{"compound": "wurtzite Ga0.75Sc0.25N containing 33.3 at.% aluminum relative to total cations", "system": "stress-free, one quasi-random Ga20Al16Sc12N48 cell", "method": "r2SCAN", "cell parameter a [angstrom]": 3.251, "unit-cell edge c [angstrom]": 5.122}
{"compound": "wurtzite AlN with Mg on 8.33% of the cation sites and V on 4.17% of the cation sites", "system": "stress-free, one quasi-random Al42Mg4V2N48 cell", "method": "r2SCAN", "remark": "not checked against measurements", "cell parameter a [angstrom]": 3.133, "unit-cell edge c [angstrom]": 4.996}
{"compound": "layered hexagonal ZnO alloyed with Ca (8.33% of the cation sublattice), flat layers imposed", "system": "stress-free, one quasi-random Zn44Ca4O48 cell", "method": "r2SCAN", "remark": "not checked against measurements", "cell parameter a [angstrom]": 3.460, "unit-cell edge c [angstrom]": 4.502}
{"compound": "magnesium- and oxygen-doped cubic rocksalt GaN (8.33% of cation sites and 8.33% of anion sites, respectively)", "system": "stress-free, one quasi-random Ga44Mg4N44O4 cell", "method": "PBEsol", "remark": "not checked against measurements", "cell parameter a [angstrom]": 4.228}
{"compound": "Ge-doped rocksalt GaN with Ge on 6.25% of cation sites and charge-compensating cation vacancies on 2.08%", "system": "stress-free, one quasi-random Ga44Ge3N48 cell", "method": "PBEsol", "remark": "not checked against measurements", "cell parameter a [angstrom]": 4.218}
{"compound": "wurtzite GaN with Y on 16.7% of the cation sites", "system": "(0001) film at +2% biaxial strain, one quasi-random Ga40Y8N48 cell", "method": "r2SCAN", "remark": "not checked against measurements", "cell parameter a [angstrom]": 3.358, "unit-cell edge c [angstrom]": 5.176}
{"compound": "Mg/Ta co-substituted AlN in the layered hexagonal phase, kept flat, with cation-site fractions of 16.7% and 8.33%, respectively", "system": "clamped to the wurtzite phase's (0001) plane at -2% biaxial strain, one quasi-random Al36Mg8Ta4N48 cell", "method": "r²SCAN+rVV10", "remark": "not checked against measurements", "cell parameter a [angstrom]": 3.116, "unit-cell edge c [angstrom]": 4.550}
{"compound": "zinc blende GaN doped with 16.7% Yb on the cation sites", "system": "stress-free, one quasi-random Ga40Yb8N48 cell", "method": "r²SCAN+rVV10", "remark": "not checked against measurements", "cell parameter a [angstrom]": 4.596}
{"compound": "BaSi", "space_group": "Cmcm, no. 63", "system": "axes c < a < b", "method": "r2SCAN", "unit-cell edge length a [angstrom]": 5.061, "lattice constant b [angstrom]": 12.059, "unit-cell edge length c [angstrom]": 4.145, "measured": "a = 5.028, b = 11.929, c = 4.131 Å (diffraction, on the paper's own axes)"}
{"compound": "B19 MoRh", "system": "axes b < a < c", "method": "PBEsol", "remark": "the lattice has imaginary phonons at 295 K in one or more functionals", "unit-cell edge length a [angstrom]": 4.384, "lattice constant b [angstrom]": 2.722, "unit-cell edge length c [angstrom]": 4.777}
{"compound": "wurtzite AlN containing 8.33 at.% yttrium relative to total cations", "system": "(0001) film at +2% biaxial strain, one quasi-random Al44Y4N48 cell", "method": "PBEsol", "remark": "not checked against measurements", "cell parameter a [angstrom]": 3.238, "unit-cell edge c [angstrom]": 4.945}
{"compound": "LuSi", "space_group": "Cmcm, no. 63", "system": "axes c < a < b", "method": "RPBE", "unit-cell edge length a [angstrom]": 4.189, "lattice constant b [angstrom]": 10.364, "unit-cell edge length c [angstrom]": 3.787, "measured": "a = 4.15, c = 3.75 Å (on the paper's own axes)"}